Calculated properties

| crystal | space group | system | functional | remark | volume per atom [Å3/atom] | expt. |
|---|---|---|---|---|---|---|
| RbNaMgO2 | No. 15 | - | LDA | - | 15.2 | - |
| KCoO2 | No. 129 | (001) biaxial strain, ε = -1% | PET-OMat-S (machine-learned potential) | not the ground state | 14.7 | unstrained KCoO2 (P4/nmm): volume = 14.36 Å³/atom (diffraction) |
| InGa2P2Sb | No. 44 | uniaxially strained by -2.25% along [010] | r²SCAN | - | 24.4 | - |
| Sc2GaS | No. 12 | - | HSE06 | - | 19.1 | - |